First-principles data

Task: estimate the DFT-HSE06 result for MnAl2Te4 (I-42m) (+3.38% shear strain between [001] and [110]).
Answer: calculated E_gap 2.0 eV

Q: What does DD-RSH-CAM give for MgCdSe₂ (Pmc2₁, #26)?
A: The calculated E_gap is 3.2 eV.

Q: What does DFT-r2SCAN give for Pt₆SiGe₃ (C2/m, #12)?
A: The calculated E_gap is 0.0 eV.

Task: estimate the LDA (VWN) result for HfPd₂Au (I4/mmm, #139).
Answer: calculated E_gap 0.0 eV

Q: What does evGW0@PBEsol give for GaAl3N4 (P-4m2) (-1% biaxial strain in the (100) plane)?
A: The calculated E_gap is 4.7 eV.
When Al0.75Ga0.25N (alloy, wurtzite, P63mc) is measured, the band gap is 5.25 eV (film, 300 K, deep-UV photoluminescence).

Q: What does DFT-PBEsol give for CsLi2BiBr6 (R-3) (-1% biaxial strain in the (10-10) plane)?
A: The calculated E_gap is 3.3 eV.

Task: estimate the rVV10 result for 2H-SnS2 (P-3m1).
Answer: calculated E_gap 1.0 eV
In experiments on it, the band gap is 2.48 eV (2H polytype, hexagonal layered, single crystal, 0 K, FTIR optical absorption).

Task: estimate the DFT-HSE06 result for HgZn₃Te₄ (P-43m, #215).
Answer: calculated E_gap 1.5 eV

Task: estimate the DFT-HSE06 result for Mg2CdHgTe4 (P3m1) (+2% biaxial strain in the (0001) plane, other dimensions held) (remark: doubtful: two programs disagree under PBEsol).
Answer: calculated E_gap 1.2 eV

Q: What does DFT-HSE06 give for SnGeSi₄ (P3m1, #156) ([0001] axis strained uniaxially by +1.6%) (remark: doubtful)?
A: The calculated E_gap is 0.2 eV.

Q: What does optPBE-vdW give for Zn₂GaPN₄ (I-4, #82) ((001) biaxial strain, ε = +3%)?
A: The calculated E_gap is 2.0 eV.

Q: What does M08-HX give for TiSnO₄ (I-4m2, #119) ((001) biaxial strain, ε = +4.5%)?
A: The calculated E_gap is 7.1 eV.

Task: estimate the DFT-HSE06 result for MgCu₂GeTe₄ (I-42m, #121).
Answer: calculated E_gap 1.0 eV

Q: What does optPBE-vdW give for Cd₅Cu (P-3m1, #164)?
A: The calculated E_gap is 0.0 eV.

Task: estimate the HSE12 result for Nb3W (Pm-3n).
Answer: calculated E_gap 0.0 eV

Task: estimate the DFT (LDA) result for La4Al2O (I4/mmm) (on the lattice of La4Ga2O).
Answer: calculated E_gap 0.0 eV

Task: estimate the r2SCAN+rVV10 result for Sn₂Mo₂SSe₇ (P3m1, #156).
Answer: calculated E_gap 0.0 eV

Task: estimate the DFT-HSE06 result for AgAuCuSbSe₄ (I-4, #82).
Answer: calculated E_gap 0.0 eV

Q: What does DFT-r2SCAN give for Ca₂Ga₂O₅ (Ima2, #46)?
A: The calculated E_gap is 3.0 eV.

Task: estimate the DFT-r2SCAN result for Ba₂SrSiCl₂ (Immm, #71).
Answer: calculated E_gap 0.0 eV

Task: estimate the DFT-HSE06 result for Zn₂Ge₂P₃As (C2, #5).
Answer: calculated E_gap 1.9 eV

Task: estimate the DFT-HSE06 result for In7As6Sb (R3m).
Answer: calculated E_gap 0.0 eV

Q: What does BEEF-vdW give for NaK₂P (Fm-3m, #225) (remark: doubtful: the gap is so narrow that the bands may be crossed or inverted)?
A: The calculated E_gap is 0.1 eV.

Task: estimate the DFT-HSE06 result for α-zinc pyrovanadate (C2/c, #15) (+2.25% shear deformation between [010] and [100]).
Answer: calculated E_gap 4.0 eV